At the HSE06 hybrid DFT level, double perovskite Cs2F6NaSc shows a computed smallest valence-to-conduction band separation at the same k-point of 9.46 eV.
According to r2SCAN+D4, ordered BiI0.5Br0.5 [#12] has a computed smallest valence-to-conduction band separation at the same k-point of 0.88 eV. Measurements on BiI0.5Br0.5 (alloy, C2/m) find a band gap of 0.1 eV (77 K, laser ARPES on cleaved).